Calculated properties

Compound & Symmetry & Case & Method & Remark & Highest-frequency Γ mode without LO–TO splitting [cm^-1] & experimental value \\
\hline
Ga$_7$P$_3$As$_4$ & #160 & - & DFT (PBEsol) & without LO-TO splitting & 369 & - \\
Mo$_2$Pt$_3$Ni & #187 & - & DFT (PBEsol) & without LO-TO splitting & 246 & - \\
CsK$_3$AuCl$_3$ & #221 & +1.5% biaxial strain in the (111) plane & DFT (PBEsol) & without LO-TO splitting & 152 & - \\
CsLi$_2$SbBr$_6$ & #148 & - & DFT (PBEsol) & without LO-TO splitting & 267 & - \\
CoSi & Pnma & - & DFT (r2SCAN) & without LO-TO splitting & 469 & CoSi (P213): highest zone-centre phonon 420 cm⁻¹ (single crystal, infrared reflectivity) \\
MnSnF$_6$ & #2 & - & hybrid DFT (HSE06) & not the ground state; without LO-TO splitting & 621 & - \\
SbO$_2$At & #63 & +2% biaxial strain in the (001) plane & r2SCAN+D3(BJ) & without LO-TO splitting & 702 & - \\
SrPbS$_2$O$_8$ & #164 & - & hybrid DFT (HSE06) & without LO-TO splitting & 1223 & - \\
ZrPd2 & I4/mmm & - & DFT (PBEsol) & without LO-TO splitting & 182 & - \\
RbScO$_2$ & #194 & -2% uniaxial strain along [1-100] & DFT (PBEsol) & without LO-TO splitting & 593 & - \\
delafossite YCuO$_2$ & #166 & - & DFT (PBEsol) & without LO-TO splitting & 674 & - \\
Cd$_2$Zn$_3$Se$_4$Te & #160 & - & DFT (PBEsol) & without LO-TO splitting & 228 & - \\
Y$_2$IrSi$_2$ & #127 & - & PET-OMAD-S (machine-learned potential) & without LO-TO splitting & 402 & - \\
Mg$_2$Zn$_2$S$_3$Se & #6 & +0.8% uniaxial strain along [010] & DFT (r2SCAN) & without LO-TO splitting & 355 & - \\
MoP & #187 & +1.5% shear strain between [0001] and [11-20] & PET-MAD-S 1.6 (machine-learned potential) & without LO-TO splitting & 375 & unstrained MoP (P-6m2): highest zone-centre phonon 409 cm⁻¹ (single crystal, Raman at room temperature) \\
Bi$_4$O$_7$ & #2 & -3% biaxial strain in the (100) plane & DFT (PBEsol) & without LO-TO splitting & 653 & - \\
B$_2$AsSb & #115 & - & PET-OMAD-S (machine-learned potential) & without LO-TO splitting & 665 & - \\
ZrGaAl & Pmma & - & DFT (PBEsol) & doubtful: it relaxed to a cell whose proportions differ from the given one's by over 8%; without LO-TO splitting & 455 & - \\
CsMg$_4$PAs$_2$ & #123 & +2% biaxial strain in the (100) plane & DFT (r2SCAN) & without LO-TO splitting & 319 & - \\
KMg$_4$P$_3$ & #123 & - & AM05 & without LO-TO splitting & 361 & - \\
Rb$_2$ZrClI$_3$Br$_2$ & #8 & +2% uniaxial strain along [001] & DFT (PBEsol) & without LO-TO splitting & 296 & - \\
Hf$_2$TiC$_3$ & #139 & - & DFT (PBEsol) & without LO-TO splitting & 703 & - \\
TiNb$_2$ & #65 & - & DFT (PBEsol) & without LO-TO splitting & 230 & - \\
Rb2SrSnS4 & I-42m & - & SevenNet-0+D3(BJ) (machine-learned potential) & without LO-TO splitting & 314 & - \\